compound  symmetry  case  method  result  measured
tetragonal CdFe₂O₄  I4₁/amd  -1% (001) biaxial strain  PBEsol  maximum atom-resolved spin moment 3.609 Bohr magnetons; E(ε) − E(0) 0.862 meV per atom; average in-plane stress (tensile positive) -1.113 GPa  -
kappa-Al₂O₃  -  -1% (001) biaxial strain  PBEsol  V/N 8.9 A^3/atom  unstrained Al2O3 (Pna21): volume 9.03 Å³/atom (diffraction)